Calculated properties

| crystal | space group | case | method | result | expt. |
|---|---|---|---|---|---|
| AgAlTe2 | I-42d | Pt substituting for Ag, 1 in 8 | r2SCAN | a-axis lattice constant 6.405 Å; unit-cell parameter c 11.87 Å; doped-site bond distance d_avg, averaged over the 4 nearest neighbours 2.663 Å; volume change per atom -1.087 % | - |
| Ag3AsS4 | Pmn2_1 | - | r2SCAN | a-axis lattice constant 7.809 Å; lattice parameter b 6.982 Å; unit-cell parameter c 6.606 Å; ρ_calc 4.857 g/cm³; avg. NN distance rNN 2.317 Å; avg. distance from Ag to its 4 NNs 2.555 Å | a = 7.801, b = 6.973, c = 6.567 Å (diffraction, on the paper's own axes) |
| Si3Ti5 | P6_3/mcm | - | r2SCAN | a-axis lattice constant 7.444 Å; unit-cell parameter c 5.113 Å | a = 7.465 Å (hexagonal) |
| CdCl6InTi | P312 | - | HSE06 | a-axis lattice constant 6.686 Å; unit-cell parameter c 6.969 Å; ρ_calc 3.002 g/cm³; avg. NN distance rNN 2.551 Å; shortest nearest-neighbor distance 2.439 Å | - |
| L12 Cu3Pd | - | Ir replacing Cu, 1 out of 24 | r2SCAN | a-axis lattice constant 3.683 Å; doped-site bond distance d_avg, averaged over the 12 nearest neighbours 2.625 Å; volume change per atom 0.854 % | - |
| wurtzite-derived MoN4Zn3 | - | - | r2SCAN | a-axis lattice constant 6.507 Å; lattice parameter b 5.631 Å; unit-cell parameter c 5.304 Å | a = 6.549, b = 5.673, c = 5.311 Å (295 K, diffraction, on the paper's own axes) |
| CdPb3Te4 | Cmmm | - | PBEsol | a-axis lattice constant 8.931 Å; lattice parameter b 12.63 Å; unit-cell parameter c 4.474 Å; ρ_calc 8.187 g/cm³; avg. NN distance rNN 3.111 Å; avg. distance from Pb to its 6 NNs 3.194 Å | - |
| CsRhSe2 | P-3m1 | - | r2SCAN | a-axis lattice constant 3.883 Å; unit-cell parameter c 7.902 Å | - |